Simulation summary

| crystal | space group | system | functional | remark | result | observed |
|---|---|---|---|---|---|---|
| Mn3Pb | Pm-3m | - | GGA-PBEsol | not the ground state | stiffness matrix element C12 104.9 GPa; stiffness matrix element C44 97.15 GPa; largest on-site spin moment 2.429 μB; Poisson's ratio from the Hill-averaged bulk and shear moduli 0.325 | - |
| CGe4Si3 | Pm | -3.6% biaxial strain in the (100) plane, other dimensions held | GGA-PBEsol | without LO-TO splitting | ω_max(Γ) 626 cm^-1 | - |
| ClILa2O2 | P4mm | - | LDA (VWN) | - | computed band gap 3.27 eV | - |
| AlIn2N4Sc | Amm2 | - | GGA-PBEsol | - | me* 0.19 m_e | - |
| B3N2P | Imm2 | -1% biaxial strain in the (100) plane | r²SCAN | - | lowest q = 0 optical phonon frequency ν_opt (minus sign if imaginary) 383.0 cm^-1; lattice thermal conductivity at 300 K, averaged over x, y and z 176.7 W m⁻¹ K⁻¹; direction-averaged lattice contribution to the thermal conductivity at 300 K with every element isotopically pure 199.3 W m⁻¹ K⁻¹ | - |
| CaI4Sr | P2/m | - | rev-vdW-DF2 | without LO-TO splitting | ω_max(Γ) 189 cm^-1 | - |
| CrWZr4 | P4/mmm | on the lattice of Ta4WCr | HSE | - | density of states within about 0.2 eV of the Fermi energy 0.900 states/eV per atom; spin polarization ratio near the Fermi energy 0.93 %; largest on-site spin moment 2.409 μB | - |
| B2CuMo2 | Immm | - | MACE-MPA-0 (machine-learned potential) | - | ΔHf -0.29 eV/atom | - |
| Be2P4PbSn | I-4 | - | PET-OMAD-S (machine-learned potential) | without LO-TO splitting | ω_max(Γ) 602 cm^-1 | - |
| C2ORbS5Sc | P1 | - | r²SCAN | - | ΔHf -0.86 eV/atom | - |
| Si2N2O | Cc | - | r²SCAN | - | volume 11.2 Å^3/atom | Si2N2O (Cmc21): volume = 11.76 Å³/atom (diffraction) |
| AgSeTeY | Cmm2 | - | optB88-vdW | - | me* 0.36 m_e | - |
| LaSc2Zn | P4mm | - | GGA-PBEsol | - | room-temperature resistivity 93.2 μΩ-cm | - |
| CSi3 | P3m1 | - | SevenNet-l3i5 (machine-learned potential) | doubtful: it relaxed to a cell whose proportions differ from the given one's by over 8% | lowest q = 0 optical phonon frequency ν_opt (minus sign if imaginary) 14.50 cm^-1 | - |
| Cu2O6SiSn | Pmm2 | +2.25% shear strain between [100] and [010] | r²SCAN | not the ground state; doubtful: it relaxed to a cell whose proportions differ from the given one's by over 8% | lowest q = 0 optical phonon frequency ν_opt (minus sign if imaginary) 29.94 cm^-1 | - |
| GaInN2Ti6 | Fm-3m | - | r²SCAN | - | volume 14.2 Å^3/atom | - |
| LiBC4As4 | P-43m | - | HSE | - | volume 31.0 Å^3/atom | - |
| GeO4Sn | P21/c | - | GGA-PBEsol | - | volume 10.7 Å^3/atom | - |
| Hf2Nb2Si4TaTi | P2/m | - | DFT-LDA | - | computed band gap 0.00 eV | - |
| Cl5K2P | I4mm | - | HSE06+BSE | - | lowest direct exciton binding energy 1.235 eV; lowest dipole-allowed exciton energy 3.115 eV; index of refraction at 589 nm (excitons included) 2.041 | - |
| InRh2Sn3 | Fmm2 | - | TPSS | - | density of states within about 0.2 eV of the Fermi energy 0.455 states/eV per atom | - |
| NNbO2Sr | I4cm | +1% uniaxial strain along [110], other dimensions held | r2SCAN+rVV10 | - | elastic strain energy 1.225 meV per atom; applied uniaxial stress (σ > 0 for tension) 2.929 GPa | - |
| NiRu | P3m1 | - | r²SCAN | - | density of states within about 0.2 eV of the Fermi energy 1.412 states/eV per atom; free-carrier plasma energy averaged over all directions 6.190 eV; ωp (basal plane) 6.813 eV; ωp ∥ c 4.703 eV; mean ρ0 × λ over crystal directions 5.281 10⁻¹⁶ Ω m²; bulk resistivity × MFP, basal plane 4.425 10⁻¹⁶ Ω m² | - |
| Hf3ZrN4 | Pmmm | - | GGA-PBEsol | - | room-temperature resistivity 12.2 μΩ-cm | - |
| NNiTi3 | Cmcm | - | GGA-PBEsol | without LO-TO splitting | ω_max(Γ) 595 cm^-1 | - |
| InIrZnZr | F-43m | - | r²SCAN | - | lowest q = 0 optical phonon frequency ν_opt (minus sign if imaginary) 98.20 cm^-1 | - |
| Co2Cr | P63/mmc | - | HSE | - | B0 285 GPa | - |
| Cu2LaSi2Y | P-3m1 | - | r²SCAN | - | ΔHf -0.72 eV/atom | - |
| CdHg3Se2Te2 | R3m | - | PET-MAD-S 1.6 (machine-learned potential) | - | stiffness matrix element C44 10.64 GPa; Poisson's ratio from the Hill-averaged bulk and shear moduli 0.368; isotropic aggregate VP 2.834 km/s; transverse sound velocity vt of the polycrystalline aggregate 1.294 km/s; Debye temperature (elastic) 136.2 K | - |
| ZnLaSn | P4/nmm | - | HSE | doubtful: it includes the strain energy of another functional's geometry | ΔHf -0.66 eV/atom | - |
| As2Cd | I4122 | -2.25% uniaxial strain along [110], other dimensions held | GGA-PBEsol | without LO-TO splitting | ω_max(Γ) 255 cm^-1 | - |
| Cu2PdZn4 | I4/mmm | - | r²SCAN | - | ΔHf -0.17 eV/atom | - |